With PET-OMat-S (machine-learned potential), we obtain for Au5AgSb in P4/mmm, No. 123 a c44 of 20.16 GPa, a νH of 0.427, an isotropic aggregate VP of 2.841 km s⁻¹, an aggregate shear-wave velocity VS of 1.013 km s⁻¹ and a θD from the mean sound velocity of 125.8 K. With DFT (PBEsol), we obtain for K2PuCl6 in C2/m (remark: doubtful) an electron effective mass m* of 3.85 m_0. With optPBE-vdW, we obtain for Ti3SiB in Cmcm, No. 63 a calculated band gap of 0.0 eV. Calculations on AgAl in Cmmm, No. 65 with SCAN yield a cell volume per atom of 19 A^3/atom. Experimentally, AgAl (R-3m) has a volume of 17.18 Å³/atom (diffraction). Calculations on Ru2In3Pb in Fmmm with DFT-LDA yield a density of states within about 0.4 eV of the Fermi energy of 0.604 states/eV per atom. Calculations on Hf2TaFe4Ge4 in Immm, No. 71 with DFT (PBEsol) yield a density of states within about 0.4 eV of the Fermi energy of 0.894 states/eV per atom, a degree of spin polarisation around EF of -25.87 % and a largest single-site spin moment (m_max) of 1.069 μB. Calculations on LuGa2Al2 in I4/mmm, No. 139 (+1% biaxial strain parallel to (001)) with r²SCAN-L yield a calculated band gap of 0.0 eV. Calculations on Ga4AlB3N8 in Pmm2 with TASK yield a calculated Eg^dir of 3.910 eV.